Calculated properties

triclinic Sc4Hf3O12 (scandium hafnium oxide) (P-1, triclinic), pH: 7 / a Pourbaix diagram (r2SCAN, with tabulated energies of ions and oxides) / ΔG_pbx (pH 7, 1.23 V): 0.01 eV atom⁻¹ / atomic fraction lost to dissolution or gas evolution at pH 7 and 1.23 V (excluding O and H): 0.00 % / volume of oxygen-bearing solid decomposition products relative to the original volume at 1.23 V and pH 7: 1.0
orthorhombic Cs2Te2 (cesium telluride) (Pbam, orthorhombic) / DD-RSH-CAM with spin-orbit coupling / calculated difference between the lowest direct and fundamental band gaps (E_dir − E_g) in DD-RSH-CAM: 0.08 eV
AcSn5 (Immm) / r²SCAN / formation energy from the elements: -0.33 eV atom⁻¹
orthorhombic NbRb3Te2Se2 (Pnma, orthorhombic), (120) facet / r2SCAN+rVV10 (remark: perhaps lowered by a distortion) / surface energy: 0.29 J/m²